Computed values

We ran hybrid DFT (HSE06) on Rh3Sn (Pm-3m) and found that its average volume per atom is 14.9 Å³ per atom.
When ScPt8 (I4/mmm) is calculated with r2SCAN+SOC, the average volume per atom is 15.5 Å³ per atom.
We ran PET-MAD-S 1.6 (machine-learned potential) on Cd3ZnS2Te2 (P3m1) (at 6 GPa) and found that its average volume per atom is 25.8 Å³ per atom.
We ran DFT (PBEsol) on hcp Sr (P63/mmc) and found that its average volume per atom is 52.5 Å³ per atom. As measured, Sr (Fm-3m) has a volume of 56.32 Å³/atom (diffraction).
We ran DFT (r2SCAN) on Hg4SeTe3 (Pmm2) and found that its average volume per atom is 33.9 Å³ per atom.
When CuCdScS3 (Cm) is calculated with DFT (PBEsol), the average volume per atom is 21.6 Å³ per atom.
When Ca6ZrSe8 (Fm-3m) (ε_biax = -2.4% in the (111) plane) is calculated with PET-OMat-S (machine-learned potential), the average volume per atom is 26.8 Å³ per atom.
When SiGeO4 (P2221) (2/2 superlattice) is calculated with DFT (r2SCAN), the average volume per atom is 15.3 Å³ per atom.
We ran DFT (PBEsol) on Ir2MgGa (Fm-3m) and found that its average volume per atom is 14.0 Å³ per atom.
We ran HSE12s on Mo2SiP (P4mm) and found that its average volume per atom is 13.5 Å³ per atom.
When CdIn2SiN4 (I-42m) (P = 10 GPa) is calculated with hybrid DFT (HSE06), the average volume per atom is 12.8 Å³ per atom.
When PdPtF6 (R-3) (-1% strain applied along the [0001] axis) is calculated with DFT (PBEsol), the average volume per atom is 13.4 Å³ per atom. When unstrained PdPtF6 (R-3) is measured, the volume is 13.11 Å³/atom (diffraction).